First-principles data

compound & symmetry & case & measured & theory & remark & result \\
\hline
PtAg$_{2}$Cu$_{4}$ & I4/mmm & - & - & DFT (r2SCAN) & - & average DOS within approximately ±0.2 eV of the Fermi level 0.309 states/eV per atom \\
InFeF$_{6}$ & P$\bar{1}$ & -1.5% uniaxial strain along [11-20] & - & SevenNet-l3i5 (machine-learned potential) & - & ω$_{max}$(Γ) of the simulation cell 606.3 cm^-1; strain energy 0.282 meV/atom; applied uniaxial stress (σ > 0 for tension) -0.397 GPa \\
Hf2Nb3Pt & R-3m & - & - & HSEsol & - & V/N 19 Å³/atom \\
Ni$_{4}$GaAlSn$_{2}$ & Pmmm & - & - & DFT (PBEsol) & - & formation enthalpy -0.3 eV/atom \\
Ga2AlIn2Sb5 & R3m & - & - & hybrid DFT (HSE06) & - & V/N 31 Å³/atom \\
AgAuSn2 & P4/mmm & - & - & DFT (LDA) & - & formation enthalpy 0.0 eV/atom \\
Zr$_{2}$SnS$_{5}$Se & P3m1 & at 2 GPa & - & r2SCAN+D3(BJ) & - & a 3.657 angstrom; lattice parameter c 17.12 angstrom; ρ$_{calc}$ 4.528 g/cm^3; mean NN distance 2.567 angstrom; minimum first-shell distance around Se 2.671 angstrom; longest Se bond length in the first coordination shell 2.671 angstrom \\
Mo$_{2}$Ag$_{2}$Cu & I4mm & +2.4% uniaxial strain along [001] & - & DFT (PBEsol) & - & V/N 15 Å³/atom \\
K$_{2}$HfTeO$_{6}$ & Fm$\bar{3}$m & - & - & SevenNet-l3i5 (machine-learned potential) & - & lowest optical phonon frequency at Γ (imaginary shown as negative) 129.1 cm^-1 \\
TiFeCoSi & F$\bar{4}$3m & -0.75% biaxial strain in the (001) plane & unstrained TiFeCoSi (F-43m): saturation moment per atom 0.3108 μB (magnetometry) & DFT (PBEsol) & - & total magnetic moment per atom 0.2 μB/atom \\
ScGa$_{2}$AlN$_{4}$ & P$\bar{4}$2m & - & - & DFT (r2SCAN) & - & V/N 12 Å³/atom \\
Co3Si2 & R-3m & - & - & DFT (PBEsol) & - & average DOS within approximately ±0.2 eV of the Fermi level 0.974 states/eV per atom; spin polarisation in the vicinity of the Fermi level -32.70 %; largest single-site spin moment (m$_{max}$) 0.243 μ_B \\
KPS2 & P-3m1 & - & - & DFT (PBEsol) & - & CBM effective mass 0.21 m_0 \\
Mg$_{2}$PdO$_{4}$ & Cmmm & - & - & DFT (r2SCAN) & doubtful & CBM effective mass 0.74 m_0 \\
Y3Au2Ga & P4/mmm & +1.5% uniaxial strain along [100], other dimensions held & - & MACE-MPA-0 (machine-learned potential) & without LO-TO splitting & top zone-centre optical mode 141 cm^-1 \\
ZrTa3Al2C2 & P3m1 & - & - & DFT (PBEsol) & - & c$_{33}$ 314.9 GPa; c$_{44}$ 144.0 GPa; Hill-averaged Poisson ratio 0.228; polycrystalline longitudinal elastic wave velocity v$_{l}$ 5.908 km/s; transverse elastic wave velocity in the polycrystal 3.505 km/s; Θ$_{D}$ (elastic) 471.6 K \\
Al$_{2}$SbAs & P$\bar{4}$m2 & 1 + 1 superlattice & - & PET-OMat-S (machine-learned potential) & - & formation enthalpy -0.3 eV/atom \\
In$_{4}$Ga$_{3}$P$_{3}$As$_{4}$ & R3m & +3% uniaxial strain along [0001], other dimensions held & - & hybrid DFT (HSE06) & - & calculated minimum vertical band gap 0.429 eV; strain energy 9.311 meV/atom; applied uniaxial stress (σ > 0 for tension) 3.906 GPa \\
Mg2Zn2HfSnO8 & C2/m & - & - & DFT (r2SCAN) & - & V/N 12 Å³/atom \\
Au$_{4}$Sn$_{3}$GeAs$_{4}$ & P1 & - & - & DFT (PBEsol) & - & Voigt–Reuss–Hill shear modulus 26.79 GPa; VRH-averaged elastic modulus E 69.91 GPa; ω$_{max}$(Γ) of the simulation cell 238.8 cm^-1; energy of mixing ΔE$_{mix}$ (reference states: AuSnAs and AuGeAs, both in space group C2) 7.322 meV/atom; Hill-averaged Poisson ratio 0.305; polycrystalline longitudinal elastic wave velocity v$_{l}$ 3.266 km/s \\
SrBi$_{2}$Al$_{2}$O$_{7}$ & R32 & - & - & DFT (r2SCAN) & - & static relative permittivity 12 \\
In2AuAlSb2P2 & P1 & same cell size and shape as In2GaAlSb2P2 & - & DFT (PBEsol) & - & calculated band gap 0.0 eV \\
CoSn$_{2}$ & I4/mcm & - & - & HISS & - & average DOS within approximately ±0.4 eV of the Fermi level 0.296 states/eV per atom \\
Nb$_{2}$BAs & P6$_{3}$/mmc & - & - & r2SCAN+SOC & - & formation enthalpy -0.8 eV/atom \\